DFT results

Crystal & Symmetry & System & Theory & Remark & Result & expt. \\
\hline
ZrSiC2 & P3m1 & - & SOGGA11 & - & c$_{13}$ 129.2 GPa; c$_{33}$ 234.9 GPa; c$_{44}$ 30.89 GPa; isotropic Poisson ratio (VRH) 0.361; polycrystalline P-wave velocity 7.252 km s⁻¹; speed of sound (shear waves, polycrystal) 3.383 km s⁻¹ & - \\
Sr$_2$Ir$_3$Rh intermetallic & R$\bar{3}$m & - & HISS & - & calculated band gap 0.00 eV & - \\
zirconium titanium selenide (Zr$_3$TiSe$_8$) & Cm & - & HSE06 & doubtful: the cell and its end members may not have kept one structure & mixing energy relative to ZrSe$_2$ and TiSe$_2$ in the P21/m structure 18.07 meV atom⁻¹ & - \\
BaAu2P4 & I4/mmm & - & LDA (VWN) & - & calculated band gap 0.00 eV & - \\
spinel magnesium indium selenide & - & - & LDA & - & calculated smallest direct gap 0.742 eV & - \\
potassium cadmium yttrium fluoride (KCdYF$_6$) & P312 & - & PET-MAD-S 1.6 (machine-learned potential) & - & cell volume per atom 18.3 Å^3/atom & - \\
Al$_2$ScSn intermetallic & P4/mmm & on the lattice of Mg2ScSn & SOGGA & doubtful & average Fermi velocity 5.589 10⁵ m/s & - \\
NbSiAs & P4/nmm & -3% biaxial strain in the (110) plane & r2SCAN+rVV10 & - & electronic density of states near the Fermi level (within about 0.2 eV) 0.173 states/eV per atom; strain energy per atom 41.08 meV atom⁻¹; mean in-plane stress (negative in compression) -14.28 GPa & - \\
hexagonal Ga2S3 & P61 & +2% biaxial strain in the (11-20) plane, other dimensions held & PET-OMat-S (machine-learned potential) & - & strain energy per atom 4.619 meV atom⁻¹; mean in-plane stress (negative in compression) 1.534 GPa & - \\
PbS2 & Fd-3m & on the lattice of SnS2 & PBEsol & without LO-TO splitting & highest Γ-point phonon frequency 267 1/cm & - \\
MnPd$_2$Cu intermetallic & Fm$\bar{3}$m & - & LDA & - & electronic density of states near the Fermi level (within about 0.2 eV) 0.282 states/eV per atom; average Fermi velocity 5.984 10⁵ m/s; degree of spin polarisation around E$_F$ 10.68 %; maximum spin magnetic moment on a single atom 3.778 μB & - \\
TaRuNiCu intermetallic & Pmmm & -2.4% biaxial strain in the (001) plane & PBEsol & - & electronic density of states near the Fermi level (within about 0.2 eV) 0.172 states/eV per atom; average Fermi velocity 4.387 10⁵ m/s; strain energy per atom 21.95 meV atom⁻¹; mean in-plane stress (negative in compression) -11.83 GPa & - \\
hafnium tantalum silicide (HfTaSi) & P4/nmm & - & SCAN & - & cell volume per atom 17.4 Å^3/atom & - \\
Ta2Cu & P21/m & - & PET-MAD-S 1.6 (machine-learned potential) & without LO-TO splitting & highest Γ-point phonon frequency 216 1/cm & - \\
Ge$_2$S$_3$ & R$\bar{3}$ & -2% uniaxial strain along [0001] & rVV10 & without LO-TO splitting & highest Γ-point phonon frequency 274 1/cm & - \\
Y$_2$PtZn intermetallic & P4/mmm & - & PBEsol & - & lowest ω$_{opt}$(Γ) (< 0 if imaginary) 85.99 1/cm & - \\
CuMn$_2$As$_2$O$_8$ & P$\bar{1}$ & on the lattice of CuZn2As2O8 & PBEsol & - & lowest ω$_{opt}$(Γ) (< 0 if imaginary) 87.62 1/cm & - \\
BaSe2S & P-421m & -1% uniaxial strain along [100] & PET-OMat-S (machine-learned potential) & - & cell volume per atom 29.0 Å^3/atom & - \\
calcium bismuth oxide (Ca$_4$Bi$_6$O$_{13}$) & Amm2 & - & PBEsol & - & formation energy from the elements -1.89 eV/atom & - \\
RbCaCO3F & P-6m2 & - & vdW-DF3-opt2 & - & Voigt–Reuss–Hill shear modulus 27.02 GPa; modulus of elasticity (Hill average) 70.06 GPa; c$_{11}$ 101.0 GPa; c$_{12}$ 33.71 GPa; c$_{13}$ 34.41 GPa & - \\
cesium rubidium gold antimonide (CsRbAuSb) & P2$_1$/m & - & LDA (VWN) & - & calculated smallest direct gap 0.862 eV & - \\
strontium gallium indium sulfide (SrGaInS$_4$) & P4/nbm & - & MACE-MPA-0 (machine-learned potential) & without LO-TO splitting & highest Γ-point phonon frequency 355 1/cm & - \\
In4AlSb3P2 & Cm & - & r²SCAN & - & cell volume per atom 29.9 Å^3/atom & - \\
Sc$_2$HfGa intermetallic & P4/mmm & - & r2SCAN+SOC & - & electronic density of states near the Fermi level (within about 0.2 eV) 0.884 states/eV per atom; average Fermi velocity 3.005 10⁵ m/s & - \\
barium copper aluminum silicide (BaCuAlSi$_2$) & I$\bar{4}$m2 & +1.6% uniaxial strain along [001] & LDA & - & lowest ω$_{opt}$(Γ) (< 0 if imaginary) 38.69 1/cm & - \\
YScO$_3$ (yttrium scandate) & P2$_1$/m & - & HSE06 & - & calculated smallest direct gap 5.726 eV & - \\
Cu$_3$AsSe$_4$ & I$\bar{4}$2m & +4.5% shear strain between [110] and [001] & MS-B86bl & - & electronic density of states near the Fermi level (within about 0.2 eV) 0.276 states/eV per atom & - \\
vanadium tantalum molybdenum carbide (V$_3$Ta$_2$MoC$_6$) & P4mm & - & HSE06 & - & formation energy from the elements -0.46 eV/atom & - \\
Sr4Bi2O & I4/mmm & on the lattice of Ca4Bi2O & HSE06 & - & calculated smallest direct gap 1.294 eV & - \\
GeSi$_3$ & I$\bar{4}$2d & -3% uniaxial strain along [100] & GFN1-xTB (tight binding) & - & lowest ω$_{opt}$(Γ) (< 0 if imaginary) 92.13 1/cm & - \\
B2 MnPd & Pm-3m & -1% biaxial strain in the (110) plane & PBEsol & not the ground state & calculated band gap 0.00 eV & unstrained MnPd (P4/mmm): band gap 0 eV (metallic, no gap) \\
Pb$_2$SeTe & R$\bar{3}$m & +3% biaxial strain in the (0001) plane, other dimensions held & HSE06 & - & calculated smallest direct gap 1.099 eV; strain energy per atom 17.38 meV atom⁻¹; mean in-plane stress (negative in compression) 2.731 GPa & unstrained PbSe0.5Te0.5 (alloy, Fm-3m): band gap 0.3 eV (300 K, optical gap) \\